First-principles data

NiV₄ (space group Fmmm) by r²SCAN → electronic DOS in a window of about ±0.2 eV centered on the Fermi energy 1.324 states/eV per atom
FeMnPt3Ni (space group P4mm), at 6 GPa by r²SCAN (remark: not the ground state) → electronic DOS in a window of about ±0.2 eV centered on the Fermi energy 0.817 states/eV per atom, spin polarization P close to the Fermi level -51.65 %, largest atomic spin magnetic moment 3.803 μ_B
Hf₂O (space group P-3m1) by PBEsol → electronic DOS in a window of about ±0.2 eV centered on the Fermi energy 0.250 states/eV per atom, mean Fermi velocity ⟨v_F⟩ 6.315 10⁵ m/s
Ga₂IrPtBa (space group I-4m2) by optB88-vdW → electronic DOS in a window of about ±0.2 eV centered on the Fermi energy 0.420 states/eV per atom
GaPd₅Zr (space group P4/mmm), uniaxial strain ε = -1% along [001] by r²SCAN → electronic DOS in a window of about ±0.2 eV centered on the Fermi energy 0.162 states/eV per atom, elastic strain energy 0.455 meV per atom, tension-positive uniaxial stress -1.224 GPa
AlMoO₂ (space group R-3m) by rSCAN → electronic DOS in a window of about ±0.2 eV centered on the Fermi energy 0.260 states/eV per atom, mean Fermi velocity ⟨v_F⟩ 6.648 10⁵ m/s
Ga₂Au₃PdCa₂ (space group P3m1) by r²SCAN → electronic DOS in a window of about ±0.2 eV centered on the Fermi energy 0.449 states/eV per atom
PtPd₃CoCu₅ (space group Pmm2) by optPBE-vdW → electronic DOS in a window of about ±0.2 eV centered on the Fermi energy 0.819 states/eV per atom, spin polarization P close to the Fermi level -40.78 %, largest atomic spin magnetic moment 1.739 μ_B
hcp Co by PBEsol → electronic DOS in a window of about ±0.2 eV centered on the Fermi energy 0.854 states/eV per atom, spin polarization P close to the Fermi level -63.19 %, largest atomic spin magnetic moment 1.575 μ_B; vs expt.: ordered moment = 1.71 μB (powder, for Co)
Cu₃Se₂ (space group R32), +2.4% isotropic strain within the (0001) plane by OFR2 → electronic DOS in a window of about ±0.2 eV centered on the Fermi energy 0.758 states/eV per atom
Pt₆NiFe (space group I4/mmm) by PBEsol → electronic DOS in a window of about ±0.2 eV centered on the Fermi energy 1.002 states/eV per atom, spin polarization P close to the Fermi level -11.23 %, largest atomic spin magnetic moment 3.102 μ_B
AlCo₂Mn (space group Fm-3m), -1.5% isotropic strain within the (001) plane by TASK → electronic DOS in a window of about ±0.2 eV centered on the Fermi energy 0.658 states/eV per atom, mean Fermi velocity ⟨v_F⟩ 3.089 10⁵ m/s, spin polarization P close to the Fermi level -33.75 %, largest atomic spin magnetic moment 3.277 μ_B